Computed values

* GaMn3C (Pm-3m, No. 221): r²SCAN largest atomic moment 3.07 μB, magnetisation 0.00 T, size of the spin polarisation at Fermi level 0.0 %, lead of parallel spins over the best other order -16 meV per magnetic atom [expt.: ordered moment 1.54 μB (powder, for Mn, 150 K, neutron diffraction), saturation moment per atom 0.852 μB (cubic perovskite, ferromagnetic cubic phase)]
* MoSe2: monolayer MoSe2 with 1 F, 1 Mo and 1 O added, and 1 Se removed, structure da97a2: our DFT code (PBEsol) energy from the start -0.35 eV
* Ruddlesden–Popper Cs2SnI2Cl2 (I4/mmm): vdW-DF-cx calculated band gap 1.4 eV [expt.: optical gap 2.62 eV (powder, diffuse reflectance)]
* Sn4Ca3Se7 (R-3m, No. 166): r2SCAN+rVV10 volume 27 Å³ per atom
* Ni (100) twist boundary (Σ = 5) containing Nb solute: GGA-PBE boundary energy 0.775 J/m², segregation energy -0.589 eV per solute, embrittling potency -0.302 eV per solute, segregation energy of the least bound solute -0.589 eV
* LaLiSiS4 (Ama2, No. 40): HSE calculated least direct gap 3.55 eV [expt.: band gap 3.71 eV]
* S in Al36Ga12N48 at −2% strain: HSE (32% exact exchange) energy over the unstrained binaries 50 meV per cation
* H2P/F-terminated Si dimer (H2P–Si–Si–F): GGA-PBE strain and crowding energy 0.06 eV per dimer, ionisation energy 5.29 eV
* ZrSb (Cmcm, No. 63): r²SCAN (remark: the magnetic order is undecided) largest atomic moment 0.08 μB, magnetisation 0.03 T, size of the spin polarisation at Fermi level 28 %, lead of parallel spins over the best other order 0.0 meV per magnetic atom
* InZnIO6 (P312, No. 149): HSE calculated least direct gap 2.70 eV
* Tl5GaS4 (P-1), (001) surface: band alignment in G0W0 (on r2SCAN's bands) ionisation energy by G0W0 5.13 eV, electron affinity by G0W0 at the most stable face 3.28 eV
* Si: silicon with 3 N and 1 Si added, in charge state +1, structure 8ea56f: our DFT code (PBEsol) energy from the start -0.23 eV
* dicobalt phosphide (Co2P) (Fm-3m, No. 225), (111) slab, non-spin-polarized: GGA-PBE work function 4.4 eV
* Co3Th7 (P6_3mc, No. 186): r2SCAN+rVV10 density 12.06 g/cm³, energy above competing phases -9 meV/atom, cohesive energy 6.14 eV/atom, states at Fermi level 1.10 per eV per atom
* BaSiAs2 (I-42d, No. 122): r²SCAN energy of formation -0.8 eV per atom
* H3CO–Si(O)–S–Si–H dimers: VASP (PBE, initial state) Si 2p shift of the right atom 0.26 eV